Ti2AlC MAX phase [P63/mmc] was studied in GGA-PBE, where its volume equals 14.0 Å³/atom.
B1 ClLi was studied in revPBE+D3(BJ), where its volume equals 15.8 Å³/atom. In the lab, ClLi (Fm-3m) shows a volume of 17.00 Å³/atom (diffraction).
Within r²SCAN, cubic BaCl2 is found to have a volume of 32.9 Å³/atom. When it is measured, the volume is 32.95 Å³/atom (diffraction).
Within SevenNet-0 (machine-learned potential), Co4FeMnNi2 [P3m1, no. 156] (superlattice with a 1 + 1 repeat) is found to have a volume of 10.7 Å³/atom.
BiNi2Sn [P-6m2, no. 187] (superlattice with a 3 + 3 repeat) was studied in GGA-PBEsol, where its volume equals 17.8 Å³/atom.
CoFe2Ni2 [P4/m, no. 83] (superlattice with a 1 + 1 repeat) was studied in GGA-PBEsol, where its volume equals 10.7 Å³/atom.
Within SevenNet-0 (machine-learned potential), Cu3IrNiPt [P3m1, no. 156] (superlattice with a 2 + 2 repeat) is found to have a volume of 13.1 Å³/atom.
B2CoNi [Amm2, no. 38] was studied in GGA-PBE, where its volume equals 7.9 Å³/atom.
Within GGA-PBEsol, Cd3SSe2TeZn [Pm, no. 6] (superlattice with a 1 + 1 repeat) is found to have a volume of 27.0 Å³/atom.
GeSiTaTi [Pmm2, no. 25] was studied in PET-OMat-S (machine-learned potential), where its volume equals 16.1 Å³/atom.
Within GGA-PBEsol, CaCl2 [Fm-3m, no. 225] is found to have a volume of 24.3 Å³/atom. Experimentally, CaCl2 (Pnnm) has a volume of 28.09 Å³/atom (diffraction).
Within SevenNet-l3i5 (machine-learned potential), Pb2SSe2Sn2Te [P4/mmm, no. 123] (superlattice with a 1 + 1 repeat) is found to have a volume of 29.6 Å³/atom.
FePt2Ni [P4/mmm] was studied in GGA-PBE, where its volume equals 13.8 Å³/atom.
GeTiZr [Cmcm, no. 63] was studied in GGA-PBEsol, where its volume equals 17.9 Å³/atom.
Pt was studied in MEAM (force field), where its volume equals 15.0 Å³/atom. Measurements on Pt (Fm-3m) find a volume of 15.09 Å³/atom (diffraction).
Within Stillinger-Weber (force field), Cd4SSe2Te [P3m1, no. 156] (superlattice with a 2 + 2 repeat) is found to have a volume of 28.4 Å³/atom.
Nb3Sb [Pm-3n] was studied in GGA-PBE, where its volume equals 18.5 Å³/atom. As measured, it has a volume of 18.19 Å³/atom (diffraction).
PdPtTe2Se2 [P3m1] (1 + 1 superlattice) was studied in GGA-PBEsol, where its volume equals 21.6 Å³/atom.
Within GGA-PBE, Ba2F2IBr [P4mm] (1 + 1 superlattice) is found to have a volume of 28.6 Å³/atom.
Within GGA-PBE, BaCuO2SrTe [P4mm, no. 99] (superlattice with a 1 + 1 repeat) is found to have a volume of 21.4 Å³/atom.
Within GGA-PBE, BaSrHfSnO6 [R-3m] (2 + 2 superlattice) is found to have a volume of 14.4 Å³/atom.
Within GGA-PBE, GeSiTaY [Pc, no. 7] (superlattice with a 2 + 2 repeat) is found to have a volume of 18.6 Å³/atom.
Within GGA-PBE, In2Al2SbAs2P [Pmm2] (1 + 1 superlattice) is found to have a volume of 27.1 Å³/atom.
Within PET-OMAD-S (machine-learned potential), Ag2AlGaSe4 [I-4, no. 82] is found to have a volume of 24.2 Å³/atom.